Computed values

VASP (PBEsol with hybrid band edges) predicts that Cu2O, doped with 10^18 cm⁻³ Na, grown at 880 °C with anion share 0.4 has a log10 of the compensating charge per cm³ of 19.02. r2SCAN+rVV10 gives Tl2Zn3Ga4S12 (space group I-4) a volume of 21.8 Å³ per atom. PBEsol predicts that NbC/AlN (11 ML)/GaN at −2.4% strain with In in plane 3 of the channel (remark: planes in order from the GaN) has a sheet density of 18.9 10¹²/cm², a mean barrier height of 2.12 eV, a least buckling of a nitride plane of 0.60 Å, a depth of the electron gas of 5.76 Å and a subband splitting of 1.18 eV. r2SCAN gives Ruddlesden-Popper K3Zn2F7 a density of 3.66 g/cm³, an energy above competing phases of -1 meV/atom and a cohesive energy of 3.83 eV/atom. r2SCAN+rVV10 predicts that the (0001) surface plane of rhombohedral LuOCl (lutetium oxychloride) (space group R-3m) has an ionization energy of 8.17 eV. the study of a defect (r2SCAN, against HSE06's band edges) predicts that an interstitial hydrogen atom in α-sodium thiophosphate has a defect's formation energy in mid-gap, under the growth that favours it of 1.85 eV. VASP (PBEsol with hybrid band edges) predicts that 200 °C-grown CuI + 40% CuBr alloy (anion share 1, Li dopant at 10^18.5 atoms/cm³) has a log10 of the holes per cm³ of 18.37 and a log10 of the compensating charge per cm³ of 17.12. r2SCAN+rVV10 predicts that the (103) surface plane of tetragonal LuPt2Si2 (space group I4/mmm) has a work function of 4.36 eV. PET-MAD predicts that the (103) surface of LaPd2Ge2 (space group I4/mmm) has a transition-state energy for splitting H2 by a learned potential, which relaxed the structures of 0.17 eV, an adsorption energy of whole H2 by a learned potential, which relaxed the structures of -0.07 eV and an energy of H2's fragments side by side by a learned potential, which relaxed the structures of -0.10 eV. r2SCAN gives tetragonal Pd8Ag2As (space group P4/mmm) a formation energy of -0.17 eV per atom. learned potential, on a structure that it relaxed and DFT didn't gives the (110) surface of ErNi2Sn (space group Fm-3m) an adsorption energy of H by a learned potential, which relaxed the structure of -0.80 eV, an adsorption energy of CH3 by a learned potential, which relaxed the structure of 0.15 eV and an adsorption energy of H less that of CH3 by a learned potential, which relaxed the structure of -0.96 eV. r2SCAN predicts that rhombohedral Sr2NdNi4 (space group R-3m) (remark: 4f moments left out; the magnetic order is undecided) has a largest atomic moment of 0.34 μB, a magnetisation of 0.00 T, a size of the spin polarisation at Fermi level of 0.0 % and a lead of parallel spins over the best other order of -2.3 meV per magnetic atom. r2SCAN+rVV10 gives orthorhombic Cs2Pt3Ge4 (space group Ibam) a density of 7.92 g/cm³, a cohesive energy of 4.44 eV/atom and a states at Fermi level of 0.14 per eV per atom. r2SCAN gives the (100) surface plane of orthorhombic KAu3Sn3 (space group Pmmn) a work function of 3.88 eV. r2SCAN+rVV10 predicts that the (110) surface plane of tetragonal BaCrO4 (barium chromate) (space group I-42m) (spin polarisation off) has an ionization energy of 7.19 eV. r2SCAN+rVV10 gives KAgBr3 (space group R-3c) a magnetic moment of 0.00 μB per atom. r2SCAN predicts that hexagonal Ti3V2Ga3 (space group P63/mcm) has a volume of 15.5 Å³ per atom. r2SCAN gives orthorhombic BaSi2P2ON6 (space group Pmn21) a magnetic moment of 0.00 μB per atom. r2SCAN+rVV10 predicts that the (011) surface of NbPSe (space group Immm) has a work function of 5.35 eV. PBE predicts that TiC/2.1 nm HfO2/0.7 nm SiO2 (O-plane vacancies: 3, contact-plane vacancies: 4, 2nd plane: 1 N) has a work of separation of 8.98 J/m². r2SCAN gives tetragonal ScOs4Al8 (space group I4/mmm) (remark: the magnetic order is undecided) a largest atomic moment of 0.36 μB, a magnetisation of 0.04 T, a size of the spin polarisation at Fermi level of 33 % and a lead of parallel spins over the best other order of 0.0 meV per magnetic atom. r2SCAN predicts that Sc2Pt (space group Pnma) has a volume of 20.3 Å³ per atom. Measurements on Sc2Pt (Pnma) find a volume of 20.24 Å³/atom (diffraction). r2SCAN gives ErCu4Al (space group Cmmm) (remark: 4f levels left out) a computed band gap of 0.00 eV. VASP (PBEsol) gives WS2, doped with 10^20.62 cm⁻³ Ta, grown at 1100 °C with anion share 0.75 and 10^0 bar of hydrogen (remark: hydrogen from H2 or its compound with the anion, whichever gives it the lower chemical potential) a log10 of the holes per cm³ of 20.62 and a supersaturation of -0.289 eV. r2SCAN gives BaNi4In (space group F-43m) a formation energy of 0.12 eV per atom. HSE06 gives LiNbO3-type zinc metastannate a computed least direct gap of 3.21 eV. Measurements on it find a band gap of 3.4 eV. r2SCAN+rVV10 predicts that orthorhombic CdP2H6I2 (space group Cmc21) has a formation energy of -0.22 eV per atom. r2SCAN predicts that tetragonal Na4SiO4 (tetrasodium orthosilicate) (space group P-421c) has a magnetic moment of 0.00 μB per atom. r2SCAN gives the (11-23) surface plane of rhombohedral BaNi12B6 (space group R-3m) (spin polarisation off) a work function of 4.35 eV. HSE06 predicts that trigonal Al2WO6 (space group P-31m) has a computed band gap of 3.82 eV. r2SCAN+rVV10 predicts that InGaS3 (space group Cmc21) has a volume of 22.3 Å³ per atom. PBE gives HS–Si(O)–CH2–Si(O)–NH2 dimers at +0.5% strain a strain and crowding energy of 1.94 eV per dimer.